Relaxed structures from a DFT study of interstitial Ru in InSb (F-43m)

They can include metastable forms and reference structures, such as a clean host or a free molecule. Learned potentials proposed many of the starting structures, and made any amorphous part.

A periodic cell (27 In, 1 Ru and 27 Sb atoms, charge -2), relaxed in DD-RSH-CAM:
55
Lattice="9.7811 0 -9.7811 0 9.7811 -9.7811 9.7811 9.7811 0" pbc="T T T"
Sb 14.744 14.458 -18.158
Sb 11.336 11.507 -17.823
Sb 17.639 17.938 -17.689
In 13.182 16.11 -16.54
In 9.992 13.345 -16.014
In 6.169 9.757 -15.923
Sb 14.751 11.198 -14.857
Sb 18.123 14.466 -14.856
Sb 8.176 11.462 -14.753
Sb 11.402 8.132 -14.705
Sb 14.492 17.511 -14.455
Sb 11.788 15.004 -14.383
In 13.152 12.825 -13.243
In 16.616 16.13 -13.213
In 9.759 9.808 -13.087
In 6.629 13.072 -13.034
In 12.896 19.455 -12.978
In 10.027 16.617 -12.667
Ru 12.679 16.792 -12.573
Sb 14.479 14.91 -11.869
Sb 4.935 11.326 -11.562
Sb 8.212 8.082 -11.47
Sb 11.466 11.386 -11.477
Sb 11.427 4.857 -11.431
Sb 14.669 8.155 -11.415
Sb 17.713 11.598 -11.409
Sb 8.255 14.761 -11.431
Sb 11.315 18.506 -10.858
In 6.47 9.656 -9.876
In 3.219 12.832 -9.916
In 16.019 13.404 -9.892
In 12.856 16.333 -9.927
In 9.789 6.477 -9.752
In 13.073 9.824 -9.751
In 9.807 13.007 -9.845
In 6.549 16.289 -9.811
In 9.267 0.307 -9.426
Sb 8.21 11.252 -8.28
Sb 4.89 7.985 -8.235
Sb 11.483 8.101 -8.174
Sb 14.75 11.456 -8.15
Sb 11.421 14.651 -8.202
Sb 8.186 4.811 -8.125
In 3.226 9.655 -6.694
In 6.584 12.904 -6.653
In 9.8 16.316 -6.623
In 3.286 3.262 -6.549
In 6.615 6.526 -6.513
In 9.815 9.696 -6.518
Sb 4.939 4.884 -4.901
Sb 11.467 11.352 -4.93
Sb 8.271 8.068 -4.797
In 3.279 6.504 -3.289
In 6.582 9.728 -3.277
In 9.846 12.925 -3.248

A periodic cell (27 In, 1 Ru and 27 Sb atoms, charge -1, net moment 1 μB), relaxed in DD-RSH-CAM with forces of up to 0.11 eV/Å left:
55
Lattice="9.7811 0 -9.7811 0 9.7811 -9.7811 9.7811 9.7811 0" pbc="T T T"
Sb 14.675 14.805 -18.191
Sb 17.768 17.972 -18.111
Sb 11.354 11.423 -17.947
In 9.816 6.966 -16.267
In 13.001 9.822 -16.31
In 15.91 13.013 -16.293
Sb 17.828 14.766 -14.825
Sb 14.591 17.999 -14.817
Sb 8.154 11.426 -14.727
Sb 11.384 14.72 -14.709
Sb 11.571 8.188 -14.514
Sb 14.617 11.297 -14.528
In 19.498 13.146 -13.167
In 9.788 9.831 -13.076
In 13.015 13.094 -13.074
In 16.214 16.42 -13.137
In 13.215 6.551 -12.882
In 16.285 9.645 -12.912
Sb 11.38 4.913 -11.469
Sb 8.107 8.21 -11.469
Sb 11.573 11.299 -11.461
Sb 4.788 11.449 -11.52
Sb 17.898 11.499 -11.497
Sb 14.634 14.764 -11.458
Sb 11.297 17.989 -11.509
Sb 7.915 14.784 -11.426
Sb 14.972 7.881 -11.125
In 9.812 13.02 -10.16
In 9.752 6.563 -9.85
In 6.442 9.867 -9.867
In 12.955 16.407 -9.861
In 12.982 3.259 -9.797
In 13.195 9.645 -9.798
In 19.493 9.849 -9.821
In 16.264 13.103 -9.839
Ru 6.686 16.176 -9.657
Sb 8.117 4.945 -8.199
Sb 4.844 8.207 -8.2
Sb 11.356 8.202 -8.197
Sb 14.611 11.504 -8.195
Sb 8.072 11.566 -8.246
Sb 11.258 14.767 -8.25
In 8.155 14.725 -8.113
In 9.754 3.31 -6.555
In 13.017 6.491 -6.648
In 6.471 6.562 -6.559
In 9.696 9.881 -6.618
In 16.298 9.86 -6.607
In 12.935 13.151 -6.601
Sb 8.122 8.204 -4.957
Sb 11.343 11.479 -4.977
Sb 4.849 4.911 -4.933
In 12.961 9.796 -3.363
In 6.509 3.253 -3.329
In 9.666 6.492 -3.292

A periodic cell (27 In, 1 Ru and 27 Sb atoms, charge +3, net moment 1 μB), relaxed in DD-RSH-CAM with forces of up to 0.15 eV/Å left:
55
Lattice="9.7811 0 -9.7811 0 9.7811 -9.7811 9.7811 9.7811 0" pbc="T T T"
Sb 14.688 14.654 -17.947
Sb 17.915 17.973 -17.923
Sb 11.472 11.482 -17.848
In 16.272 13.025 -16.302
In 19.533 16.322 -16.307
In 9.85 13.141 -16.214
Sb 14.719 17.954 -14.763
Sb 11.395 8.108 -14.667
Sb 14.699 11.29 -14.73
Sb 17.909 14.65 -14.704
Sb 8.214 11.482 -14.587
Sb 11.584 14.737 -14.477
In 6.563 6.52 -13.059
In 13.008 12.729 -13.057
In 9.778 3.295 -13.044
In 13.031 6.511 -13.032
In 9.742 9.694 -13.044
Ru 13.155 16.681 -12.903
Sb 14.49 14.628 -11.575
Sb 17.861 11.474 -11.457
Sb 11.4 4.89 -11.408
Sb 8.112 8.118 -11.376
Sb 14.657 8.126 -11.407
Sb 11.335 11.292 -11.362
Sb 4.897 11.398 -11.384
Sb 8.118 14.653 -11.373
Sb 11.297 17.957 -11.346
In 6.517 3.349 -9.754
In 9.782 6.513 -9.779
In 16.297 6.55 -9.768
In 13.046 9.732 -9.766
In 6.526 9.79 -9.755
In 9.764 13.027 -9.788
In 9.696 0.234 -9.663
In 3.221 6.522 -9.721
Sb 4.906 8.119 -8.167
Sb 14.604 11.47 -8.194
Sb 11.361 14.655 -8.152
Sb 8.174 4.912 -8.105
Sb 11.382 8.145 -8.138
Sb 8.145 11.414 -8.137
In 6.615 0.234 -6.58
In 13.053 6.521 -6.598
In 3.233 3.295 -6.499
In 6.503 6.514 -6.497
In 3.234 9.693 -6.54
In 9.766 9.784 -6.516
Sb 4.873 4.889 -4.881
Sb 8.146 8.145 -4.899
Sb 11.381 11.411 -4.897
In 3.251 0.078 -3.25
In 6.482 3.285 -3.239
In 9.687 6.52 -3.228
In 6.517 9.732 -3.238
In 3.261 3.282 -0.021

A periodic cell (27 In, 1 Ru and 27 Sb atoms, charge +3, net moment 3 μB), relaxed in DD-RSH-CAM with forces of up to 0.17 eV/Å left:
55
Lattice="9.7811 0 -9.7811 0 9.7811 -9.7811 9.7811 9.7811 0" pbc="T T T"
Sb 11.464 11.443 -17.885
Sb 14.689 14.662 -17.924
Sb 17.918 17.936 -17.924
In 16.277 13.019 -16.299
In 19.541 16.316 -16.299
Sb 11.396 8.111 -14.663
Sb 14.674 11.352 -14.692
Sb 17.905 14.647 -14.695
Sb 14.684 17.951 -14.715
Sb 8.179 11.446 -14.597
Sb 11.441 14.692 -14.623
In 6.56 6.537 -13.05
In 13.006 12.901 -13.056
In 9.78 3.294 -13.045
In 13.03 6.515 -13.032
In 9.769 9.73 -13.04
In 16.284 9.755 -13.021
Ru 13.136 16.507 -12.924
Sb 17.888 11.447 -11.452
Sb 14.609 14.623 -11.452
Sb 11.402 4.886 -11.409
Sb 8.13 8.139 -11.384
Sb 14.655 8.126 -11.409
Sb 4.904 11.42 -11.377
Sb 11.37 11.352 -11.387
Sb 8.14 14.662 -11.372
Sb 11.344 17.952 -11.381
In 13.041 3.299 -9.783
In 9.79 6.525 -9.783
In 16.29 6.546 -9.774
In 6.516 9.786 -9.764
In 13.044 9.755 -9.78
In 9.765 13.019 -9.783
In 9.698 0.184 -9.679
In 6.552 3.305 -9.724
In 3.229 6.541 -9.719
Sb 14.608 11.446 -8.172
Sb 11.367 14.65 -8.155
Sb 8.164 4.927 -8.116
Sb 4.896 8.14 -8.147
Sb 11.387 8.161 -8.145
Sb 8.138 11.405 -8.143
In 6.603 0.186 -6.582
In 13.038 6.532 -6.583
In 3.234 3.296 -6.499
In 9.78 3.288 -6.504
In 6.498 6.525 -6.489
In 3.237 9.73 -6.51
In 9.765 9.793 -6.517
Sb 4.873 4.886 -4.878
Sb 8.138 8.16 -4.894
Sb 11.389 11.403 -4.891
In 3.265 0.084 -3.235
In 6.499 3.299 -3.239
In 9.7 6.529 -3.245

A periodic cell (27 In and 27 Sb atoms), relaxed in HSE06 with forces of up to 0.14 eV/Å left:
54
Lattice="9.7811 0 -9.7811 0 9.7811 -9.7811 9.7811 9.7811 0" pbc="T T T"
Sb 11.418 11.419 -17.915
Sb 14.676 14.67 -17.933
Sb 17.932 17.942 -17.932
In 9.803 13.06 -16.282
In 13.058 16.311 -16.297
Sb 11.41 8.132 -14.673
Sb 8.172 11.42 -14.666
Sb 14.669 11.401 -14.674
Sb 11.431 14.692 -14.653
Sb 17.932 14.665 -14.677
Sb 14.68 17.943 -14.671
In 16.301 16.302 -13.05
In 9.785 9.764 -13.04
In 6.526 13.034 -13.032
In 13.046 13.031 -13.037
In 9.786 16.31 -13.026
In 13.044 19.553 -13.039
Sb 11.412 4.875 -11.41
Sb 8.155 8.138 -11.411
Sb 14.669 8.138 -11.415
Sb 4.894 11.404 -11.409
Sb 11.41 11.401 -11.413
Sb 17.917 11.418 -11.414
Sb 8.151 14.669 -11.406
Sb 14.664 14.682 -11.419
Sb 11.411 17.943 -11.404
In 9.768 0.033 -9.764
In 6.519 3.277 -9.784
In 9.788 6.513 -9.78
In 6.527 9.772 -9.775
In 13.043 9.772 -9.784
In 3.271 13.034 -9.778
In 9.781 13.032 -9.78
In 6.525 16.302 -9.777
In 13.032 16.303 -9.783
Sb 11.415 8.145 -8.152
Sb 8.152 11.404 -8.151
Sb 14.671 11.418 -8.165
Sb 11.408 14.665 -8.15
Sb 8.159 4.885 -8.144
Sb 4.891 8.138 -8.147
In 6.54 0.033 -6.532
In 6.523 6.513 -6.515
In 3.261 9.764 -6.518
In 9.781 9.777 -6.522
In 6.521 13.032 -6.522
In 13.039 13.035 -6.522
In 9.775 16.295 -6.527
Sb 4.894 4.875 -4.89
Sb 8.15 8.145 -4.888
Sb 11.412 11.408 -4.89
In 3.261 6.501 -3.26
In 6.518 9.772 -3.26
In 9.78 13.035 -3.265
